Computed values

r²SCAN gives sodium metathioantimonite (NaSbS2) (C2/m) a volume of 24 Å3/atom. Experiment gives NaSbS2 (P-1) a volume of 23.95 Å³/atom (diffraction).
GGA-PBEsol gives Zr15VSi16 (Cm) a volume of 17 Å3/atom.
r²SCAN gives BaCu2Ga2 (C2/c) a volume of 22 Å3/atom.
r2SCAN+rVV10 predicts that ScNiSn (P-62m) has a volume of 17 Å3/atom. Experimentally, ScNiSn (Pnma) has a volume of 18.03 Å³/atom (diffraction).
r²SCAN gives HfTi2Tc (Immm) a volume of 17 Å3/atom.
r²SCAN gives Zr3Rh4Ga8 (Fm-3m) a volume of 16 Å3/atom.
r2SCAN+rVV10 gives BGGSe (BaGa2GeSe6) (P1) a volume of 27 Å3/atom.
r²SCAN predicts that 3R delafossite YCuO2 has a volume of 15 Å3/atom.